Q: What does r²SCAN give for ThGeO$_4$ (I4$_1$/amd)?
A: The volume is 14.4 Å³ per atom.
In experiments on ThGeO4 (I41/amd), the volume is 14.24 Å³/atom (diffraction).

Task: estimate the r²SCAN result for HfNiPb (F-43m).
Answer: volume 19.4 Å³ per atom

Task: estimate the HSE result for Hf$_3$SiO$_8$ (I$\bar{4}$2m).
Answer: volume 10.6 Å³ per atom

Task: estimate the r²SCAN result for Re$_7$Fe$_3$ (P2$_1$).
Answer: volume 13.7 Å³ per atom

Q: What does r²SCAN give for LiTa6O15 (Pmc21)?
A: The volume is 13.3 Å³ per atom.

Q: What does GGA-PBEsol give for TaNi$_9$Sb$_2$ (P4/mmm)?
A: The volume is 12.3 Å³ per atom.

Q: What does r²SCAN give for Ba6Ca2Ru3TaO18 (P3m1)?
A: The volume is 14.9 Å³ per atom.

Q: What does r²SCAN give for Y$_2$B$_4$C (Pbam)?
A: The volume is 11.5 Å³ per atom.